Simulation summary

Crystal	Symmetry	System	Functional	Calculated E_gap [eV]	measured
Mg2ZnO3	P-6m2	-	PBE0	4.4	-
indium gallium arsenide In2GaAs3	I-4m2	(001) in-plane biaxial strain of -2.4%, no out-of-plane cell relaxation	HSE06	0.6	-
gallium aluminum oxide GaAlO3	R3c	uniaxially strained by -0.5% along [1-100]	HSE06	5.8	GaAlO3 (alloy, R-3c): band gap 6.45 eV (film, XPS energy-loss onset)
titanium molybdenum telluride TiMoTe4	P-6m2	[1-100] axis strained by +2%, remaining dimensions unchanged	LDA	0.0	-
Mo-Al compound MoAl	R-3m	lattice fixed to that of TiAl	LAK	0.0	-
hafnium zirconium sulfide Hf3Zr2S10	-	atomically thin sheet, uniaxially strained by +1.5% along a shortest lattice vector	RPBE	1.3	-
In4Se3S	P3m1	-	revPBE+D3(BJ)	0.5	-
PZT 50/50 (Pb2ZrTiO6)	Pmm2	+0.5% isotropic strain within the (100) plane	LDA	2.2	-
zinc blende tin carbide	-	-	LDA	1.0	-
Li2NbBiO6	R-3	-3% biaxial strain in the (11-20) plane	PBE	1.6	-
LiCrS2	C2/m	+1.6% biaxial strain in the (001) plane	HSE06	2.2	-
Zn2SnGeN4	Pc	-	PBE	0.8	-
CsKTeCl6	F-43m	uniaxially strained by +1% along [110]	HSE06@PBE	3.5	-
chalcostibite-type copper antimony diselenide	-	-2.4% isotropic strain within the (010) plane	PBE	0.4	CuSbSe2 (orthorhombic, Pnma): optical gap 1.05 eV (single crystal, solvothermally grown)
orthorhombic lanthanum tantalate	-	-	PBEsol	3.3	-
hafnium germanate (HfGeO4)	P-4m2	lattice fixed to that of HfTiO4	PBE	0.8	-
Sb2SeTe2	-	sheet, +1.5% uniaxial strain along a shortest lattice vector, other dimensions held	PBEsol	0.7	-
yttrium gallium aluminum nitride YGa3Al4N8	Pm	-	LAK	3.2	-
SnSb	P6/mmm	at 6 GPa	PBEsol	0.0	SnSb (phase not stated) at ambient pressure: band gap 0 eV (a metal, no gap)
iron niobium selenide FeNbSe4	Cm	+0.5% isotropic strain within the (100) plane	PBE+rVV10L	0.0	-
indium aluminum antimonide InAl2Sb3	P1	uniaxially strained by +4.5% along [001]	r²SCAN	0.7	-
tantalum niobium carbide TaNbC2	P-6	5 GPa	RPBE	0.0	-
HfGeSi2O8	C2	-	LDA	4.5	-
niobium pentoxide (Nb2O5)	Pmm2	-	PBE0@PBE	4.0	Nb2O5 (phase not stated): band gap 3.4 eV (approximate)